C6H3ClN2O4 (P212121): theory against experiment

### Volume
| source | value | notes |
|---|---|---|
| r²SCAN+rVV10 | 11.55 Å³/atom | calculated |
| experiment | 12.14 Å³/atom | 150 K, diffraction |